- Cu3 Rh1 (R-3m): MACE-MPA-0 (machine-learned potential) C44 55.35 GPa, Poisson's ratio (Voigt–Reuss–Hill average) 0.318, longitudinal wave velocity of the polycrystalline aggregate 4.970 km s⁻¹, transverse acoustic velocity v$_{T}$ in polycrystalline form 2.565 km s⁻¹, Debye temperature from elastic constants 365.5 K
- S1 Se1 Ti1, 2D form, at the lattice parameters of ZrSSe: DFT (LDA) E$_{vac}$ − E$_{CBM}$ 5.76 eV
- Cs4 O6 Te1 W1 (P3): DFT (LDA) formation enthalpy -1.88 eV/atom
- Cd1 Mn2 O6 Si1 (P-3m1): DFT (LDA) (remark: not the ground state; doubtful: it includes the strain energy of another functional's geometry) formation enthalpy -1.73 eV/atom
- cubic BaZrO3 (Pm-3m), -2.4% uniaxial strain along [111]: revPBE calculated energy gap 2.92 eV; vs observed: unstrained BaZrO3 (perovskite, Pm-3m): band gap 5.0 eV (powder, optical spectroscopy)
- C2 Ta1 Ti1 (P2/m), +1.5% [001] uniaxial strain, lateral dimensions fixed: DFT-PBE calculated energy gap 0.00 eV
- BeO (F-43m), +1.6% biaxial strain in the (111) plane: WC calculated minimum vertical band gap 7.055 eV; vs observed: unstrained BeO (P63mc): band gap 10.6 eV
- Ag2 Ga2 S3 Se1 (P1), (001) biaxial strain, ε = +2.4%: SevenNet-l3i5 (machine-learned potential) volume per atom 23.8 Å^3/atom
- As1 Ca1 Fe2 P1 (I4mm): DFT-PBE calculated energy gap 0.00 eV
- SrMgO2 (Pnma): DFT-PBEsol (remark: doubtful: this method may have relaxed the cell to another structure than the given one) volume per atom 13.2 Å^3/atom
- Ge4 Si1 Ta3 (P-43m): DFT-r2SCAN volume per atom 24.1 Å^3/atom
- Cd4 O8 Si1 Sn1 (F-43m): DFT-r2SCAN formation enthalpy -1.69 eV/atom